Calculated properties

Within SevenNet-l3i5 (machine-learned potential), SrCaRu2Pb4O12 (P-1) is found to have a volume of 15 Å³/atom.
B20 NiSi (P213) was studied in PET-OMat-S (machine-learned potential), where its volume equals 11 Å³/atom. Experiment gives NiSi (Pnma) a volume of 12.10 Å³/atom (diffraction).
Within r²SCAN, AlCuSTe (Cc) is found to have a volume of 22 Å³/atom.
PbZnTe2 (P3m1) was studied in HSE06+D3, where its volume equals 35 Å³/atom.